Calculations on cubic ordered NaBr<sub>0.75</sub>Cl<sub>0.25</sub> in Pm-3m (biaxially strained by +2% in the (001) plane) with r2SCAN meta-GGA yield an atomic volume of 25.9 Å3/atom.
Calculations on monoclinic ordered NiGe<sub>0.25</sub>Si<sub>0.75</sub> in Pm (biaxially strained by -1.2% in the (001) plane) with DFT-LDA yield a DOS within ~0.2 eV of E<sub>F</sub> of 0.290 states/eV per atom, an energy difference ΔE with respect to the unstrained lattice of 3.493 meV atom⁻¹ and an avg. in-plane stress (+ = tension) of -3.756 GPa.
Calculations on Pb2FeSe2Te in P3m1 with HSE06 hybrid DFT yield a calculated bandgap of 0.00 eV.
Calculations on rhombohedral Mo<sub>2</sub>N in R-3m with PET-OMAD-S (machine-learned potential) yield an atomic volume of 11.6 Å3/atom. Experiment gives Mo2N (I41/amd) a volume of 11.76 Å³/atom (diffraction).
With DFT (PBEsol), we obtain for elpasolite K<sub>2</sub>NaAlF<sub>6</sub> (biaxially strained by +2% in the (111) plane) a wavenumber of the lowest-lying optical phonon at the Brillouin zone centre (negative if imaginary) of 18.59 cm⁻¹, an average high-frequency dielectric constant of 2.007, a long-wavelength refractive index n<sub>∞</sub> averaged over polarisation directions of 1.417 and an optical birefringence (extraordinary minus ordinary) of 0.000. Experiment gives unstrained K2NaAlF6 (elpasolite, Fm-3m) a refractive index of 1.376 (at 589 nm).
Calculations on hexagonal In<sub>2</sub>GaAlS<sub>6</sub> in P-6m2 (under 2 GPa pressure) with revPBE+D3(BJ) yield an orientationally averaged effective hole mass (harmonic average) of 0.825 m₀.
Calculations on K2AgSbBr6 in Fm-3m (at 1 GPa) with DFT (PBEsol) yield an atomic volume of 32.3 Å3/atom.
With DFT (PBEsol), we obtain for tetragonal Sr<sub>2</sub>TiMnO<sub>6</sub> in P4/mmm (biaxially strained by +0.8% in the (001) plane) (remark: not the ground state) a strain component in the direction normal to (001) of -0.472 %.
With AM05, we obtain for L12 Fe3Pt in Pm-3m a magnetic moment per atom of 2.15 μB/atom. When Fe3Pt (Pm-3m) is measured, the saturation moment per atom is 2.24 μB (Cu3Au type, 0 K, ordered state).
With PBE+D3, we obtain for a sheet of GaS an ionization potential of 6.28 eV.
With r2SCAN meta-GGA, we obtain for monoclinic HfTiRu<sub>2</sub>O<sub>8</sub> in P2/m (uniaxial [100] strain of +1.2%) a longest Ti–X distance (X = first-shell neighbor) of 1.994 Å and an average transverse strain of -0.477 %.
Calculations on wurtzite SiC with HSE06@PBE yield a calculated minimum direct energy gap of 5.060 eV. Measurements on SiC (cubic, F-43m) find a smallest direct gap of 6.0 eV (300 K).
With r2SCAN meta-GGA, we obtain for orthorhombic GeO<sub>2</sub> in Pccn a calculated minimum direct energy gap of 3.931 eV. In the lab, GeO2 (rutile, P42/mnm) shows an optical gap of 5.35 eV (direct-allowed transition).
With PET-OMat-S (machine-learned potential), we obtain for Sn2FeTaO6 in P4/mmm a wavenumber of the lowest-lying optical phonon at the Brillouin zone centre (negative if imaginary) of -164.8 cm⁻¹.
Calculations on BaCaTi2O6 in I-42m (+3.6% biaxial strain in the (100) plane) with DFT (PBEsol) yield a c-axis length of 8.154 Å, a mass density of 4.926 g/cc, a mean NN distance of 2.108 Å, a minimum first-shell coordination distance d<sub>min</sub> of O of 1.962 Å, a longest O–X distance (X = first-shell neighbor) of 2.041 Å and a strain component in the direction normal to (100) of -2.260 %.
Calculations on orthorhombic HfTaTiN<sub>3</sub> in Imm2 with PBE+rVV10L yield a DOS within ~0.2 eV of E<sub>F</sub> of 0.372 states/eV per atom.